DFT results

Crystal; Space group; Method; Result; experimental value
Cl4 Ge1 Tl2; Aea2; r2SCAN+rVV10; ΔHf -1.1 eV/atom; -
mitrofanovite Pt3Te4; -; r2SCAN+rVV10; "signed spin polarisation of the current (majority +, minority −) 0.0 %; square root of the Fermi-surface average of v_F² 7.77 10⁵ m/s; lowest plasma frequency ωp along any direction 3.06 eV; resistivity–MFP product 19.8 10⁻¹⁶ Ω m²; resistivity–mean free path product along the most favorable axis 15.8 10⁻¹⁶ Ω m²; ρλ along the worst axis 40.7 10⁻¹⁶ Ω m²"; -
Re1 Tc3; P-6m2; linear response in PBEsol; λ 0.82; -
Bi1 Cs1 Mg1; P4/nmm; r2SCAN+rVV10; magnetic moment 0.0 μ_B/atom; -
wurtzite InP; P63mc; HSE; calculated band-gap energy 1.4 eV; InP (P63mc): band gap = 1.42 eV (nanostructure, 300 K, photoluminescence)
mercury difluoride; P42/mnm; HSE; calculated smallest valence-to-conduction band separation at the same k-point 2.91 eV; -
thallium tantalum selenide; I-43m; HSE; calculated band-gap energy 2.8 eV; -
LiSbTeO6; R3; HSE; calculated smallest valence-to-conduction band separation at the same k-point 3.25 eV; -
NaHS; R3m; r2SCAN+rVV10; magnetic moment 0.0 μ_B/atom; -
ordered TlI0.5Br0.5; P63/mmc; r²SCAN; magnetic moment 0.0 μ_B/atom; -
Ba3Mn2Cd4Sb6; P-3m1; HSE; calculated band-gap energy 0.7 eV; -
S2 Th1 Y1; P4/mmm; phonons alone in PBEsol, at 300 K; electron MFP at 300 K 9.2 nm; -